Calculated properties

Compound; Space group; System; Theory; Remark; Result; experiment
zeta-FeZn₁₃; -; -; DFT-PBEsol; -; "lattice constant a 10.57 angstrom; lattice constant b 7.431 angstrom; c-axis lattice parameter 4.982 angstrom; density ρ 7.826 g/cm³; mean nearest-neighbour (NN) spacing 2.520 angstrom; cell angle beta (conventional cell) 100.9 °"; a = 10.862, b = 7.608, c = 5.061 Å (X-ray diffraction, on the paper's own axes), density 7.18 g/cm³ (monoclinic)
R8 germanium; -; -; DFT-PBE; -; "lattice constant a 10.01 angstrom; c-axis lattice parameter 5.968 angstrom; density ρ 5.590 g/cm³; mean nearest-neighbour (NN) spacing 2.510 angstrom"; Ge (Fd-3m): density 5.327 g/cm³ (298 K, given as specific gravity)
manganese monotelluride (MnTe); No. 194; (0001)-plane biaxial strain: +2.4%; DFT-PBEsol; -; "lattice constant a 4.068 angstrom; c-axis lattice parameter 6.072 angstrom; density ρ 6.968 g/cm³; mean nearest-neighbour (NN) spacing 2.796 angstrom; shortest Mn–X distance (X in the first shell) 2.796 angstrom; longest Mn–neighbour distance in the first coordination sphere 3.036 angstrom"; "unstrained MnTe (NiAs type, P63/mmc): a = 4.132, c = 6.712 Å; unstrained MnTe (hexagonal, P63/mmc): density 6 g/cm³ (298 K)"
GeBiSbSe₄; -; 2D sheet; DFT-PBE; -; "lattice constant a 4.090 angstrom; lattice constant b 7.184 angstrom; mean nearest-neighbour (NN) spacing 2.728 angstrom; geometric thickness (center to center of the outermost atoms) 10.34 angstrom"; -
CdZnSeTe; No. 6; (001)-plane biaxial strain: -2%; DFT-PBE; -; "lattice constant a 6.989 angstrom; lattice constant b 4.272 angstrom; c-axis lattice parameter 7.746 angstrom; density ρ 5.521 g/cm³; mean nearest-neighbour (NN) spacing 2.579 angstrom; shortest Se–X distance (X in the first shell) 2.476 angstrom"; -
PtNiGeSi; No. 11; (100)-plane biaxial strain: -1.5%; DFT-PBE; -; "lattice constant a 5.579 angstrom; lattice constant b 3.498 angstrom; c-axis lattice parameter 5.905 angstrom; density ρ 10.21 g/cm³; mean nearest-neighbour (NN) spacing 2.355 angstrom; shortest Si–X distance (X in the first shell) 2.280 angstrom"; -
CeMo₂CSi₂; No. 123; (110)-plane biaxial strain: +1.5%; DFT-PBEsol; -; "lattice constant a 4.190 angstrom; c-axis lattice parameter 5.377 angstrom; density ρ 7.043 g/cm³; mean nearest-neighbour (NN) spacing 2.284 angstrom; shortest Mo–X distance (X in the first shell) 2.095 angstrom; longest Mo–neighbour distance in the first coordination sphere 2.095 angstrom"; unstrained CeMo2CSi2 (tetragonal CeCr2Si2C-type, P4/mmm): a = 4.213, c = 5.376 Å
vanadium boride (V₃B₂); No. 127; -; DFT-r2SCAN; -; "lattice constant a 5.706 angstrom; c-axis lattice parameter 3.011 angstrom; density ρ 5.911 g/cm³; mean nearest-neighbour (NN) spacing 2.083 angstrom; shortest B–X distance (X in the first shell) 1.787 angstrom; longest B–neighbour distance in the first coordination sphere 1.787 angstrom"; a = 5.746, c = 3.036 Å (diffraction), density 5.83 g/cm³ (X-ray)
hafnium titanium vanadium nitride (HfTiVN₃); No. 156; -; DFT-PBE; doubtful; "lattice constant a 3.075 angstrom; c-axis lattice parameter 7.375 angstrom; density ρ 8.780 g/cm³; mean nearest-neighbour (NN) spacing 2.140 angstrom; shortest V–X distance (X in the first shell) 2.105 angstrom; longest V–neighbour distance in the first coordination sphere 2.135 angstrom"; -
Co₂PCl; No. 160; -; rev-vdW-DF2; -; "lattice constant a 3.422 angstrom; c-axis lattice parameter 19.54 angstrom; density ρ 4.633 g/cm³; mean nearest-neighbour (NN) spacing 2.202 angstrom; shortest Cl–X distance (X in the first shell) 2.338 angstrom; longest Cl–neighbour distance in the first coordination sphere 2.338 angstrom"; -
magnesium cadmium selenide (MgCdSe₂); No. 156; (11-20)-plane biaxial strain: +1.5%; DFT-PBE; -; "lattice constant a 4.348 angstrom; c-axis lattice parameter 7.106 angstrom; density ρ 4.269 g/cm³; mean nearest-neighbour (NN) spacing 2.633 angstrom; shortest Cd–X distance (X in the first shell) 2.673 angstrom; longest Cd–neighbour distance in the first coordination sphere 2.695 angstrom"; -
ferroelectric LiNbO3; R3c; +0.75% biaxial strain in the (0001) plane; DFT-PBE; -; "lattice constant a 5.225 angstrom; c-axis lattice parameter 13.95 angstrom; density ρ 4.467 g/cm³; mean nearest-neighbour (NN) spacing 1.930 angstrom; shortest Nb–X distance (X in the first shell) 1.886 angstrom; longest Nb–neighbour distance in the first coordination sphere 1.886 angstrom"; "unstrained LiNbO3 (trigonal R3c): a = 5.147, c = 13.856 Å (298 K); unstrained LiNbO3 (trigonal, R3c): density 4.64 g/cm³ (X-ray density)"
CdHgSeTe; No. 160; -; DFT-PBEsol; -; "lattice constant a 4.466 angstrom; c-axis lattice parameter 21.83 angstrom; density ρ 6.863 g/cm³; mean nearest-neighbour (NN) spacing 2.697 angstrom"; -
scandium indium nitride (Sc₂InN₃); No. 139; -; DFT-PBE; -; "lattice constant a 3.230 angstrom; c-axis lattice parameter 13.82 angstrom; density ρ 5.686 g/cm³; mean nearest-neighbour (NN) spacing 2.234 angstrom"; -
GeSb₂S₄; No. 119; -; rev-vdW-DF2; -; "lattice constant a 5.473 angstrom; c-axis lattice parameter 10.81 angstrom; density ρ 4.559 g/cm³; mean nearest-neighbour (NN) spacing 2.708 angstrom; shortest distance between germanium and a neighbouring atom 2.680 angstrom"; -
hafnium zirconium titanium silicide (HfZr₂TiSi₄); No. 6; (001)-plane biaxial strain: -1%; DFT-r2SCAN; -; "lattice constant a 6.793 angstrom; lattice constant b 3.709 angstrom; c-axis lattice parameter 10.49 angstrom; density ρ 6.545 g/cm³; mean nearest-neighbour (NN) spacing 2.543 angstrom; shortest Zr–X distance (X in the first shell) 2.669 angstrom"; -
WMo₂ intermetallic; No. 69; -; DFT-PBEsol; -; "lattice constant a 3.141 angstrom; lattice constant b 4.444 angstrom; c-axis lattice parameter 13.31 angstrom; density ρ 13.43 g/cm³; mean nearest-neighbour (NN) spacing 2.715 angstrom"; -
scandium indium aluminum nitride (ScInAlN₃); No. 44; -; DFT-PBE; -; "lattice constant a 3.127 angstrom; lattice constant b 4.529 angstrom; c-axis lattice parameter 9.403 angstrom; density ρ 5.706 g/cm³; mean nearest-neighbour (NN) spacing 2.141 angstrom"; -
niobium vanadium nickel phosphide (NbV₄Ni₄P₄); No. 87; -; DFT-PBE; -; "lattice constant a 9.667 angstrom; c-axis lattice parameter 3.422 angstrom"; -
HoNi9In2; P4/mbm; -; DFT-PBE; -; "lattice constant a 8.213 angstrom; c-axis lattice parameter 4.825 angstrom"; a = 8.197, c = 4.81 Å (YNi9In2 type)
Ag₂PbAsI; No. 156; -; DFT-PBEsol; -; "lattice constant a 4.418 angstrom; c-axis lattice parameter 7.907 angstrom; density ρ 7.762 g/cm³; mean nearest-neighbour (NN) spacing 2.717 angstrom; shortest I–X distance (X in the first shell) 2.942 angstrom; longest I–neighbour distance in the first coordination sphere 3.580 angstrom"; -
lanthanum yttrium oxide (La₄Y₂O₉); No. 12; under an applied pressure of 10 GPa; DFT-PBEsol; -; "lattice constant a 13.07 angstrom; lattice constant b 3.772 angstrom; c-axis lattice parameter 8.659 angstrom; density ρ 6.950 g/cm³; mean nearest-neighbour (NN) spacing 2.279 angstrom; shortest La–X distance (X in the first shell) 2.293 angstrom"; -
potassium niobium selenide (KNbSe₃); No. 160; -; DFT-r2SCAN; -; "lattice constant a 7.230 angstrom; c-axis lattice parameter 9.165 angstrom; density ρ 4.430 g/cm³; mean nearest-neighbour (NN) spacing 2.631 angstrom; shortest Nb–X distance (X in the first shell) 2.384 angstrom; longest Nb–neighbour distance in the first coordination sphere 2.384 angstrom"; -
LaCoAsO; No. 129; under an applied pressure of 4 GPa; DFT-PBEsol; -; "lattice constant a 3.964 angstrom; c-axis lattice parameter 8.183 angstrom; density ρ 7.457 g/cm³; mean nearest-neighbour (NN) spacing 2.314 angstrom; ⟨d⟩ from the Co site to its 4 NNs 2.297 angstrom"; LaCoAsO (1111-type tetragonal, P4/nmm) at ambient pressure: a = 4.048, c = 8.462 Å (300 K, X-ray powder diffraction)
hafnium zirconate (HfZrO₄); No. 7; under an applied pressure of 5 GPa; DFT-PBEsol; -; "lattice constant a 5.040 angstrom; lattice constant b 5.194 angstrom; c-axis lattice parameter 5.173 angstrom; density ρ 8.283 g/cm³; mean nearest-neighbour (NN) spacing 2.062 angstrom; shortest Hf–X distance (X in the first shell) 2.038 angstrom"; -
TaNb₃As₂P₂; No. 8; -; DFT-PBE; -; "lattice constant a 12.08 angstrom; lattice constant b 3.380 angstrom; c-axis lattice parameter 6.862 angstrom; density ρ 8.300 g/cm³; mean nearest-neighbour (NN) spacing 2.563 angstrom; cell angle beta (conventional cell) 106.5 °"; -
SnGe₂C₃; No. 44; -; DFT-PBEsol; -; "lattice constant a 3.329 angstrom; lattice constant b 10.01 angstrom; c-axis lattice parameter 4.731 angstrom; density ρ 6.321 g/cm³; mean nearest-neighbour (NN) spacing 2.003 angstrom"; -
Ti₂WRu₃ intermetallic; No. 65; -0.5% uniaxial strain parallel to [100]; DFT-PBE; -; "lattice constant a 4.383 angstrom; lattice constant b 13.25 angstrom; c-axis lattice parameter 3.051 angstrom; density ρ 10.93 g/cm³; mean nearest-neighbour (NN) spacing 2.668 angstrom; shortest Ti–X distance (X in the first shell) 2.667 angstrom"; -
scandium indium nitride (Sc₄InN₅); No. 166; (0001)-plane biaxial strain: -2%; DFT-PBE; -; "lattice constant a 3.166 angstrom; c-axis lattice parameter 39.65 angstrom; density ρ 5.279 g/cm³; mean nearest-neighbour (NN) spacing 2.245 angstrom; shortest In–X distance (X in the first shell) 2.306 angstrom; longest In–neighbour distance in the first coordination sphere 2.306 angstrom"; -
damiaoite (PtIn₂); -; under an applied pressure of 4 GPa; DFT-PBEsol; -; "lattice constant a 6.303 angstrom; density ρ 11.27 g/cm³; mean nearest-neighbour (NN) spacing 2.729 angstrom; shortest In–X distance (X in the first shell) 2.729 angstrom; longest In–neighbour distance in the first coordination sphere 2.729 angstrom; dilatation ΔV/V -3.288 %"; "PtIn2 (Fm-3m) at ambient pressure: a = 6.353 Å (diffraction); PtIn2 (damiaoite, Fm-3m) at ambient pressure: density 10.94 g/cm³"
AgCu2Al; F-43m; at 3 GPa; DFT-PBE; -; "lattice constant a 6.036 angstrom; density ρ 7.910 g/cm³; mean nearest-neighbour (NN) spacing 2.614 angstrom; shortest Al–X distance (X in the first shell) 2.614 angstrom; longest Al–neighbour distance in the first coordination sphere 2.614 angstrom; dilatation ΔV/V -2.399 %"; -
AlBNP; No. 156; (0001)-plane biaxial strain: -1%; DFT-PBE; -; "lattice constant a 3.141 angstrom; c-axis lattice parameter 5.347 angstrom; density ρ 3.008 g/cm³; mean nearest-neighbour (NN) spacing 1.769 angstrom; shortest P–X distance (X in the first shell) 1.967 angstrom; longest P–neighbour distance in the first coordination sphere 1.967 angstrom"; -